DFT results

SCAN+rVV10 run on wurtzite-stannite Cu2CdSiS4 finished: calculated widest band gap in the vicinity of the Fermi level = 1.336 eV, calculated HOMO-LUMO gap = 1.336 eV [experimental value: band gap = 2.45 eV (wurtz-stannite, 300 K, indirect)]
hybrid DFT (HSE06) run on NaAgF4 in I4/mcm, no. 140, neutral Na vacancy (V_Na), 24-atom supercell finished: calculated widest band gap in the vicinity of the Fermi level = 2.744 eV, calculated HOMO-LUMO gap = 0.000 eV, total magnetic moment per cell = 1 μ_B, maximum local spin moment = 0.122 μ_B
DFT (LDA) run on Y2Sc4InN7 in C2/m, no. 12, neutral N vacancy (V_N) (next to 5 Sc and 1 Y), 42-atom supercell finished: calculated widest band gap in the vicinity of the Fermi level = 0.737 eV, calculated HOMO-LUMO gap = 0.000 eV
hybrid DFT (HSE06) run on NaLaSe2 in R-3m, no. 166, neutral La vacancy (V_La), 52-atom supercell finished: calculated widest band gap in the vicinity of the Fermi level = 2.328 eV, calculated HOMO-LUMO gap = 0.474 eV, total magnetic moment per cell = 3 μ_B, maximum local spin moment = 0.388 μ_B
DFT (r2SCAN) run on K4Cu2SbBi in Amm2, no. 38 finished: calculated widest band gap in the vicinity of the Fermi level = 1.140 eV, calculated HOMO-LUMO gap = 1.140 eV
DFT (LDA) run on Ge3N4 in I41/amd finished: calculated widest band gap in the vicinity of the Fermi level = 2.094 eV, calculated HOMO-LUMO gap = 2.094 eV
DFT (r2SCAN) run on LiNbO3-type ZnSnO3, Ir incorporated on the Sn sublattice (Ir_Sn), 1/8 substitution finished: calculated widest band gap in the vicinity of the Fermi level = 0.480 eV, calculated HOMO-LUMO gap = 0.480 eV [experimental value: undoped ZnSnO3 (R3c): band gap = 3.4 eV]
DD-RSH-CAM run on KAs4O6Br in P6/mmm, no. 191 finished: calculated widest band gap in the vicinity of the Fermi level = 5.644 eV, calculated HOMO-LUMO gap = 5.644 eV
DFT-PBEsol run on Li2In2SiS6 in Cc, no. 9 finished: calculated widest band gap in the vicinity of the Fermi level = 2.096 eV, calculated HOMO-LUMO gap = 2.096 eV [experimental value: band gap = 3.61 eV (powder)]
DD-r2SCANH run on AuAlS2 in R-3m finished: calculated widest band gap in the vicinity of the Fermi level = 2.948 eV, calculated HOMO-LUMO gap = 2.948 eV
evGW0@r2SCAN run on BaSe3 in Pc, neutral Se vacancy (site 2 of 3), 32-atom cell finished: calculated widest band gap in the vicinity of the Fermi level = 1.847 eV, calculated HOMO-LUMO gap = 1.847 eV [experimental value: undoped BaSe3 (P-421m): band gap = 1.6 eV (powder, optical absorption edge)]
hybrid DFT (HSE06) run on Rb2PdF3Cl in Amm2, no. 38 (remark: doubtful) finished: calculated widest band gap in the vicinity of the Fermi level = 3.618 eV